r²SCAN gives Th3CmO8 [R-3m] an atomic volume of 14.3 Å³ per atom.
r²SCAN predicts that Ca5Si2As6 [Pbam] has an atomic volume of 23.8 Å³ per atom.
r²SCAN gives Re3Nd2B6 [C2/c] an atomic volume of 12.4 Å³ per atom.
r²SCAN predicts that TiMgB4 [Immm] has an atomic volume of 9.0 Å³ per atom.
When K3EuP2O8 (P21/m) is measured, the volume is 14.08 Å³/atom (diffraction). r²SCAN predicts that K3EuP2O8 [P2_1/m] has an atomic volume of 14.2 Å³ per atom.
r²SCAN gives Ir2ScY [P4/mmm] an atomic volume of 18.2 Å³ per atom.
r²SCAN predicts that Pd4NbTi5 [P4/mmm] has an atomic volume of 16.1 Å³ per atom.
r2SCAN+U predicts that Mn3Hg2O8 [C2/m] has an atomic volume of 11.7 Å³ per atom.
r²SCAN gives AuBiOS [P2_1] an atomic volume of 21.5 Å³ per atom.
r²SCAN predicts that La3IrAg [P-1] has an atomic volume of 29.6 Å³ per atom.
r²SCAN gives AlGa8Zn2 [C2/m] an atomic volume of 18.6 Å³ per atom.
r2SCAN+rVV10 predicts that VHTeSe [R3m] has an atomic volume of 16.9 Å³ per atom.
r²SCAN predicts that Ba3As2O6 [P-1] has an atomic volume of 18.9 Å³ per atom.
r²SCAN gives Mn2Ni3Al [P-3m1] an atomic volume of 12.1 Å³ per atom.
r²SCAN predicts that K2NaZnH5 [I4/mcm] has an atomic volume of 16.2 Å³ per atom.
r2SCAN+rVV10 gives TbCeNa2Se4 [P2/m] an atomic volume of 26.3 Å³ per atom.
r2SCAN+rVV10 gives AuGeBi [C2] an atomic volume of 25.7 Å³ per atom.
r²SCAN gives Sn2PdIrSc2Li2 [P-4m2] an atomic volume of 17.0 Å³ per atom.
r²SCAN gives ZnNi2Nb2 [P4/mbm] an atomic volume of 14.4 Å³ per atom.
In the lab, BiAsO4 (P21/c) shows a volume of 13.35 Å³/atom (diffraction). r²SCAN gives BiAsO4 [Pmn21] an atomic volume of 14.6 Å³ per atom.
r²SCAN gives GaPtMnCr [F-43m] an atomic volume of 14.4 Å³ per atom.
r2SCAN+rVV10 predicts that BaRbAs [Pnma] has an atomic volume of 38.2 Å³ per atom.
r²SCAN gives LaBa7 [Fm-3m] an atomic volume of 61.6 Å³ per atom.
r²SCAN predicts that UPdSrO6 [P-31c] has an atomic volume of 15.1 Å³ per atom.
r²SCAN predicts that Zn8CaLi3 [P3m1] has an atomic volume of 16.4 Å³ per atom.
r²SCAN gives WPaCsO6 [Imma] an atomic volume of 17.8 Å³ per atom.
r2SCAN+rVV10 predicts that C12H14N2NiO8 [P-1] has an atomic volume of 8.9 Å³ per atom.
r²SCAN predicts that Au4In3Sb3 [P3m1] has an atomic volume of 24.2 Å³ per atom.
r²SCAN predicts that NbIr4Al3 [P4/mmm] has an atomic volume of 14.0 Å³ per atom.
r²SCAN predicts that SnMgFr2 [Cmcm] has an atomic volume of 50.1 Å³ per atom.
r²SCAN gives Pt5Y3 [Cmcm] an atomic volume of 19.7 Å³ per atom.
r²SCAN predicts that Ru2Hf3 [P4/mmm] has an atomic volume of 17.9 Å³ per atom.